{"formula": "vanadium(II) phosphate (V3(PO4)2)", "sg": "No. 64", "xc": "r2SCAN+U", "bulk modulus B [GPa]": 151}
{"formula": "copper chromium sulfide (Cu3CrS4)", "sg": "No. 215", "xc": "r2SCAN meta-GGA", "formation energy [eV atom⁻¹]": -0.5}
{"formula": "zirconium ruthenium osmium boride (Zr3RuOs2B3)", "sg": "No. 51", "case": "(211)-oriented surface", "xc": "r2SCAN meta-GGA", "E_surf [J/m²]": 2.8}
{"formula": "potassium magnesium silicide (K6MgSi8)", "sg": "No. 205", "xc": "HSE06 hybrid DFT", "calculated direct gap Eg^dir [eV]": 2.60, "ρ [g/cm^3]": 1.57, "decomposition energy (negative if stable) [meV per atom]": 30}
{"formula": "Hf15Te16", "sg": "I4mm", "xc": "r2SCAN+rVV10", "elastic shear modulus [GPa]": 37, "Young's modulus [GPa]": 88}
{"formula": "scandium iridium telluride (ScIrTe)", "sg": "No. 216", "xc": "r2SCAN meta-GGA", "calculated energy band gap [eV]": 0.0}
{"formula": "Ba7YF17", "sg": "F-43m", "xc": "r2SCAN meta-GGA", "magnetic moment per atom [μB per atom]": 0.0}
{"formula": "magnesium rhodium phosphide (Mg4Rh7P6)", "sg": "No. 229", "xc": "r2SCAN meta-GGA", "bulk modulus B [GPa]": 167}
{"formula": "calcium magnesium telluride (CaMgTe2)", "sg": "No. 166", "xc": "r2SCAN+rVV10", "magnetic moment per atom [μB per atom]": 0.0}
{"formula": "zirconium sulfide (Zr2S)", "sg": "No. 129", "xc": "r2SCAN+rVV10", "volume per atom [Å³ per atom]": 20}
{"formula": "lutetium vanadium oxide (LuVO3)", "sg": "No. 62", "xc": "r2SCAN meta-GGA", "largest local moment [Bohr magnetons]": 1.50, "Js [T]": 0.43, "energy advantage of parallel spin alignment over the best alternative arrangement [meV per magnetic atom]": 7, "observed": "ordered moment 1.2 μB (single crystal, for V, single-crystal neutron diffraction and spherical neutron polarimetry)"}
{"formula": "TiAlLaBaO6", "sg": "No. 99", "case": "(110)-oriented surface", "xc": "r2SCAN meta-GGA", "VBM depth below vacuum [eV]": 6.0}
{"formula": "Ba-Cu-Al compound BaCu2Al", "sg": "No. 166", "xc": "r2SCAN meta-GGA", "surface energy of the most stable facet and termination [J/m²]": 0.35, "WF of the most easily formed facet in its most stable termination [eV]": 2.69}
{"formula": "CsLi3Ba3Pt3", "sg": "P4/nmm", "xc": "r2SCAN+rVV10", "largest local moment [Bohr magnetons]": 0.08, "Js [T]": 0.00, "magnitude of the spin polarization at the Fermi level [%]": 1, "energy advantage of parallel spin alignment over the best alternative arrangement [meV per magnetic atom]": 9}
{"formula": "RhTa3Ge2C", "sg": "No. 227", "xc": "DFT (PBEsol)", "volume per atom [Å³ per atom]": 14}
{"formula": "thorium titanium oxide (ThTiO4)", "sg": "No. 141", "case": "(310)-oriented surface", "xc": "r2SCAN meta-GGA", "E_surf [J/m²]": 1.0}